DFT results

When Fe3RuZn12 in Amm2 is calculated with PET-OMat-S (machine-learned potential) (remark: not the ground state), the energy of formation is -0.04 eV/atom. When La<sub>2</sub>Au<sub>4</sub>Zn<sub>2</sub>AlGa in C222, no. 21 is calculated with MACE-MPA-0 (machine-learned potential), the energy of formation is -0.63 eV/atom. We ran DFT-r2SCAN on VPt<sub>7</sub> in I4/mmm, no. 139 and found that its energy of formation is -0.30 eV/atom. When a 2D sheet of tetragonal H<sub>4</sub>NBr (1L) is calculated with DFT (LDA) (remark: doubtful: it includes the strain energy of another functional's geometry), the energy of formation is -0.75 eV/atom. When V<sub>8</sub>Ga<sub>2</sub>PbSi in I4/mmm, no. 139 is calculated with DFT-PBEsol, the energy of formation is -0.14 eV/atom. When Ti₈NbWN₁₀ in Cmmm is calculated with PET-OMAD-S (machine-learned potential), the energy of formation is -1.68 eV/atom. When PdPtOCl<sub>2</sub> in C2/c, no. 15 is calculated with DFT-r2SCAN, the energy of formation is -0.53 eV/atom. When RaMnSbF in P4/nmm, no. 129 is calculated with DFT-HSE06 (remark: not the ground state; doubtful: it includes the strain energy of another functional's geometry), the energy of formation is -1.83 eV/atom. When Ba2SrRuSb2O6 in P-3m1 is calculated with DFT-r2SCAN, the energy of formation is -1.91 eV/atom. We ran DFT-r2SCAN on Os5Ru4As6 in R3 and found that its energy of formation is 0.20 eV/atom. When PtPd<sub>2</sub>Te<sub>6</sub> in R-3, no. 148 is calculated with PET-MAD-S 1.6 (machine-learned potential), the energy of formation is -0.38 eV/atom. We ran optB88-vdW on Ga<sub>4</sub>Ge<sub>2</sub>SeS in I-4, no. 82 and found that its energy of formation is -0.36 eV/atom. When 1T-niobium ditelluride is calculated with rVV10, the energy of formation is -0.35 eV/atom. We ran r2SCAN+D3(BJ) on Mo₂SSeTe₂ in Cm, monoclinic and found that its energy of formation is -0.59 eV/atom. We ran DFT-PBEsol on Ag<sub>5</sub>In<sub>2</sub>Sn<sub>2</sub> in P-1, no. 2 and found that its energy of formation is 0.00 eV/atom. We ran DFT-HSE06 on TiNi<sub>12</sub>Sb<sub>3</sub> in P4/mmm, no. 123 and found that its energy of formation is -0.22 eV/atom. We ran DFT-PBEsol on RhPt<sub>4</sub>Al<sub>5</sub> in P4/m, no. 83 and found that its energy of formation is -0.96 eV/atom. We ran DFT-HSE06 on Ta<sub>7</sub>NbN<sub>8</sub> in P-6m2, no. 187 and found that its energy of formation is -1.21 eV/atom. When SnGe<sub>5</sub>Si<sub>2</sub> in I-4, no. 82 is calculated with revTPSS (remark: doubtful: it includes the strain energy of another functional's geometry), the energy of formation is 0.03 eV/atom. We ran GAM on LaYMg<sub>5</sub>Cd in P4/mmm, no. 123 and found that its energy of formation is -0.11 eV/atom. When a sheet of TaNbAgS4 in P3m1 (1 layer) is calculated with DFT (LDA) (remark: doubtful: it includes the strain energy of another functional's geometry), the energy of formation is -1.04 eV/atom. When WAs2 in C2/m is calculated with DFT-HSE06 (remark: doubtful: it includes the strain energy of another functional's geometry), the energy of formation is -0.12 eV/atom. We ran SevenNet-0 (machine-learned potential) on NaLiInGaS4 in I-4 and found that its energy of formation is -0.93 eV/atom. We ran r2SCAN+D3(BJ) on NaH3Si2O6 in Fdd2 (remark: doubtful: it includes the strain energy of another functional's geometry) and found that its energy of formation is -2.20 eV/atom. We ran r2SCAN+D3(BJ) on gadolinium tritelluride in Cmcm, no. 63 (remark: doubtful: it includes the strain energy of another functional's geometry) and found that its energy of formation is -1.09 eV/atom. Experimentally, GdTe3 (Cmcm) has a formation enthalpy of -385.9 kJ/mol (298 K, EMF of concentration cells against a GdTe electrode). When Cd<sub>2</sub>HgO<sub>3</sub> in R-3m, no. 166 is calculated with OFR2 (remark: doubtful: it includes the strain energy of another functional's geometry), the energy of formation is -0.89 eV/atom. When Nb<sub>5</sub>V in C2/m, no. 12 is calculated with DFT-HSE06 (remark: doubtful: it includes the strain energy of another functional's geometry), the energy of formation is 0.05 eV/atom. When BaSr<sub>2</sub>V<sub>2</sub>O<sub>8</sub> in R3m, no. 160 is calculated with DFT-PBEsol, the energy of formation is -2.87 eV/atom. When Hf<sub>2</sub>ZrNi in P4/mmm, no. 123 is calculated with DFT-HSE06 (remark: doubtful: it includes the strain energy of another functional's geometry), the energy of formation is -0.15 eV/atom. We ran DFT-PBEsol on D019 WIr<sub>3</sub> in P6<sub>3</sub>/mmc, no. 194 and found that its energy of formation is -0.36 eV/atom. We ran DFT-r2SCAN on La4Pd4Zn3Sn in Pm and found that its energy of formation is -0.78 eV/atom. We ran DFT-HSE06 on HfPtPd<sub>2</sub> in Cmcm, no. 63 (remark: doubtful: it includes the strain energy of another functional's geometry) and found that its energy of formation is -1.10 eV/atom.